* rock-salt lead monoselenide: r²SCAN volume 29.4 Å³ per atom [observed: volume = 28.71 Å³/atom (diffraction)]
* cubic Li2AgSn in F-43m: GGA-PBE lattice constant a 6.591 Å, density 5.579 g/cm³, mean distance to the nearest neighbour 2.854 Å [observed: a = 6.552 Å (Li2EX series)]
* tungsten(IV) sulfide (WS2), nanosheet: HSE calculated smallest direct gap 2.420 eV
* tetragonal Sc3Ti2N3O4 in I-4m2: r²SCAN volume 11.4 Å³ per atom